compound  space group  case  measured  theory  volume [Å³ per atom]
Ge2 In1 Sc1 Se5  P3m1  -  -  LDA  23.2
Cd4 S3 Te2 Zn1  P1  -  -  Stillinger-Weber (force field)  27.1
B19 TiPt  Pmma  -  TiPt (Pm-3m): volume 16.26 Å³/atom (diffraction)  r2SCAN  15.4
9R-BaRuO3  R-3m  -  volume 13.78 Å³/atom (diffraction)  HISS  13.4
BaAsF  Cmcm  +2% biaxial strain in the (001) plane  -  r2SCAN  24.8
C11b Cr2Al  I4/mmm  -0.8% biaxial strain in the (110) plane  -  HISS  11.9
HfZrS3Se  Pm  -2% uniaxial strain along [001]  -  HSE06+D3  23.4
CdI2-type HfS2  -  -  -  PET-MAD-S 1.6+D3(BJ) (machine-learned potential)  22.4
Li2SnGeS4  I-42m  -  -  HSE06  20.3
wurtzite GaP  P63mc  -  GaP (F-43m): volume 20.24 Å³/atom (diffraction)  PBEsol+D4  19.7
As2 Ba1 O11 Sb2  R-3m  -  -  PBEsol  15.5
cubic YOH  F-43m  -  -  HSE06  12.2